Crystal	Symmetry	Case	Method	Remark	Result	expt.
Cu1 Ni1	Pm3̄m	-	BLYP	-	average electron speed at the Fermi level 2.195 10⁵ m/s; largest on-site spin moment 0.168 Bohr magnetons	-
4H-Ag	P63/mmc	started as P63/mmc	revTPSS	doubtful	average electron speed at the Fermi level 13.54 10⁵ m/s	-
Se	Pbam	-	DFT-PBEsol	doubtful	average electron speed at the Fermi level 11.22 10⁵ m/s	-
B2 ZrOs	-	-	DFT-r2SCAN	doubtful	average electron speed at the Fermi level 7.335 10⁵ m/s	-
CdTiSb2	P3m1	on the lattice of CdZrSb2	SCAN	-	average electron speed at the Fermi level 2.330 10⁵ m/s	-
VPt3	Pm-3m	-	DFT-PBEsol	-	average electron speed at the Fermi level 2.665 10⁵ m/s; spin polarisation of the electronic states near the Fermi level 73.11 %; largest on-site spin moment 1.377 Bohr magnetons; isotropically averaged Drude plasma energy 4.550 eV; product of resistivity and electron mean free path, averaged over directions 8.552 10⁻¹⁶ Ω m²	VPt3 (phase not stated): ordered moment 1 μB (for V, 1.7 K, atomically ordered)
δ-TiH₂	Fm3̄m	-	DFT-r2SCAN	-	average electron speed at the Fermi level 1.972 10⁵ m/s	-
Heusler TiCo2Sn	Fm-3m	at 4.5 GPa	LAK	-	average electron speed at the Fermi level 4.525 10⁵ m/s; largest on-site spin moment 1.364 Bohr magnetons	TiCo2Sn (Fm-3m) at ambient pressure: ordered moment 1.03 μB (for Co, Moment per Co)
N2 Nb1 Ti1	P4/mmm	-	WC	doubtful	average electron speed at the Fermi level 7.660 10⁵ m/s	-
In1 Sn1 Te2	P4/mmm	-1% biaxial strain parallel to (001)	DFT-PBEsol	-	average electron speed at the Fermi level 6.123 10⁵ m/s; total energy per atom referenced to zero strain 1.739 meV per atom; mean biaxial stress (tension positive) -0.857 GPa	-
Br2 La1 Zr1	R3m	+1% biaxial strain parallel to (0001)	LDA (VWN)	-	average electron speed at the Fermi level 1.004 10⁵ m/s	-
L11 CuPt	R-3m	-	DFT-r2SCAN	-	average electron speed at the Fermi level 7.975 10⁵ m/s	-
Fe1 Pb1 Ru2	Fm3̄m	-	DFT-PBEsol	-	average electron speed at the Fermi level 3.736 10⁵ m/s; Hill shear modulus 75.12 GPa; Hill-averaged Young's modulus 201.2 GPa; elastic tensor component C11 282.4 GPa; elastic tensor component C12 171.6 GPa; elastic tensor component C44 92.11 GPa	-
Si1 Sn1	P6₃/mmc	-	revTPSS	doubtful	average electron speed at the Fermi level 10.16 10⁵ m/s	-
hcp Zn	P63/mmc	at 10 GPa	DFT-PBEsol	doubtful	average electron speed at the Fermi level 14.20 10⁵ m/s	-
Mo1 Ru1 V2	Fm3̄m	at a pressure of 3 GPa	SCAN	doubtful	average electron speed at the Fermi level 3.149 10⁵ m/s	-